DFT results

According to a learned potential, Reuss's bound at 300 K, on a structure that the potential relaxed and DFT didn't, Hf2O6Zr (P42/mnm) has a MLFF Reuss bound on the bulk modulus at T = 300 K of 219.0 GPa.
When Al2BeO4 (Pnma) is measured, the bulk modulus is 240 GPa (single crystal, aggregate average of measured single-crystal elastic constants). At the a learned potential, Reuss's bound at 300 K, on a structure that the potential relaxed and DFT didn't level, chrysoberyl (Al2BeO4) shows a MLFF Reuss bound on the bulk modulus at T = 300 K of 232.4 GPa.
At the a learned potential, Reuss's bound at 300 K, on a structure that the potential relaxed and DFT didn't level, L12 Ir3Zr shows a MLFF Reuss bound on the bulk modulus at T = 300 K of 282.1 GPa.
According to a learned potential, Reuss's bound at 300 K, on a structure that the potential relaxed and DFT didn't, NiP2Zn (P-3m1) has a MLFF Reuss bound on the bulk modulus at T = 300 K of 111.7 GPa.
At the a learned potential, Reuss's bound at 300 K, on a structure that the potential relaxed and DFT didn't level, ZrRh4Ir (P4/mmm) shows a MLFF Reuss bound on the bulk modulus at T = 300 K of 247.8 GPa.
At the a learned potential, Reuss's bound at 300 K, on a structure that the potential relaxed and DFT didn't level, Ti3V2MoB12 (P6/mmm) shows a MLFF Reuss bound on the bulk modulus at T = 300 K of 261.7 GPa.
According to a learned potential, Reuss's bound at 300 K, on a structure that the potential relaxed and DFT didn't, MgN2W (R3m) has a MLFF Reuss bound on the bulk modulus at T = 300 K of 266.3 GPa.
At the a learned potential, Reuss's bound at 300 K, on a structure that the potential relaxed and DFT didn't level, MgN5SrYZr2 (R3m) shows a MLFF Reuss bound on the bulk modulus at T = 300 K of 164.7 GPa.
According to a learned potential, Reuss's bound at 300 K, on a structure that the potential relaxed and DFT didn't, Ag2InZn (Pmmn) has a MLFF Reuss bound on the bulk modulus at T = 300 K of 80.0 GPa.
At the a learned potential, Reuss's bound at 300 K, on a structure that the potential relaxed and DFT didn't level, Al2MnO5 (Cmcm) shows a MLFF Reuss bound on the bulk modulus at T = 300 K of 201.5 GPa.
According to a learned potential, Reuss's bound at 300 K, on a structure that the potential relaxed and DFT didn't, MgN3Re (Cc) has a MLFF Reuss bound on the bulk modulus at T = 300 K of 65.3 GPa.
At the a learned potential, Reuss's bound at 300 K, on a structure that the potential relaxed and DFT didn't level, Hf2GaSb3 (P-4m2) shows a MLFF Reuss bound on the bulk modulus at T = 300 K of 99.4 GPa.
At the a learned potential, Reuss's bound at 300 K, on a structure that the potential relaxed and DFT didn't level, NbOs8Ta (C2) shows a MLFF Reuss bound on the bulk modulus at T = 300 K of 347.5 GPa.